Simulation summary

| compound | space group | system | measured | functional | cell volume per atom [A^3/atom] |
|---|---|---|---|---|---|
| Nb4VCrC2N4 | Cm, monoclinic | +3% equibiaxial strain in (100) | - | PBEsol | 10.5 |
| Hg5SeTe4 | R3m, rhombohedral | - | - | PET-OMat-S (machine-learned potential) | 35.8 |
| Lu2IClBr4 | P1, triclinic | - | - | HSE06+D3(BJ) | 32.9 |
| Cu2InGa | P4/mmm, tetragonal | - | - | HSE12s | 16.0 |
| Sn6SiC | P3m1 | - | - | BEEF-vdW | 29.9 |
| Ba2In2O5 | Ima2 | -1% biaxial strain in the (001) plane | unstrained Ba2In2O5 (Ima2): volume 16.97 Å³/atom (diffraction) | MS-B86bl | 17.3 |
| Mg2GaSi | Amm2, orthorhombic | uniaxially strained by -0.75% along [100] | - | HSE06 | 19.3 |
| ilmenite-type ZnSnO3 | R-3, rhombohedral | - | - | PET-MAD-S 1.6 (machine-learned potential) | 11.4 |
| SnSe3 | P4/mmm | - | - | r2SCAN | 24.6 |
| BaTiN2 | I-42d, tetragonal | - | - | LDA | 16.2 |
| PdPtSn4 | P4/mmm, tetragonal | - | - | HISS+SOC | 22.2 |
| BaHBrCl | Pm | at 1 GPa | - | optB88-vdW | 26.7 |
| ZnRh2O4 | Fd-3m | - | volume 11.12 Å³/atom (diffraction) | r2SCAN | 11.0 |
| TiSi3C4 | P3m1, trigonal | at 5 GPa | - | mBEEF | 10.7 |
| In4BiSb2Se | I-42m, tetragonal | +2% equibiaxial strain in (100) | - | PBEsol | 35.7 |
| InNH2 | R3m, rhombohedral | - | - | r²SCAN+D4 | 13.1 |
| In7AlSb8 | R3m, rhombohedral | - | - | r²SCAN+rVV10 | 33.9 |
| CrC2 | P6_422, hexagonal | - | - | PET-OMat-S (machine-learned potential) | 7.2 |
| Ca2Zn3Al | Cm, monoclinic | - | - | SG4 | 20.7 |
| TaMo4 | I4/m, tetragonal | - | - | CHGNet 0.3.0 (machine-learned potential) | 16.3 |
| CdZnSe2 | P6_3mc, hexagonal | - | - | r2SCAN | 25.7 |
| AgCu2SbTe4 | I-42m | at 6 GPa | - | HSE06 | 26.9 |
| Li2TlBiO4 | I-42m, tetragonal | - | - | HSE06 | 13.3 |
| Rb2ZrCl6 | P-3m1, trigonal | - | Rb2ZrCl6 (Fm-3m): volume 29.29 Å³/atom (diffraction) | r2SCAN | 29.1 |